First-principles data

| Formula | Symmetry | System | Functional | Result | expt. |
|---|---|---|---|---|---|
| Bi2SrO6 | P-31m, trigonal | -1.5% uniaxial strain along [0001] | MACE-MPA-0 (machine-learned potential) | E_strained − E_unstrained 0.676 meV per atom; uniaxial stress σ (positive in tension) -0.849 GPa | - |
| WVN2 | P3m1, trigonal | - | PBEsol | density 9.837 g/cm^3; average nearest-neighbor distance 1.890 Å; a-axis length 2.982 Å; lattice constant c 5.759 Å; ⟨d⟩ from the V site to its 4 NNs 1.868 Å | - |
| B27 iron monoboride | - | -2% biaxial strain in the (001) plane | PBE | a-axis length 5.305 Å; b-axis lattice constant 2.886 Å; lattice constant c 4.064 Å; density 7.115 g/cm^3; average nearest-neighbor distance 1.940 Å; minimum distance from B to its nearest neighbors 1.776 Å | FeB (Pnma): a = 5.501, b = 2.948, c = 4.06 Å (powder X-ray diffraction, on the paper's own axes); unstrained FeB (Pnma): density 6.75 g/cm³ |
| Hg5SeTe4 | Imm2 | - | r2SCAN | formation enthalpy -0.2 eV per atom | - |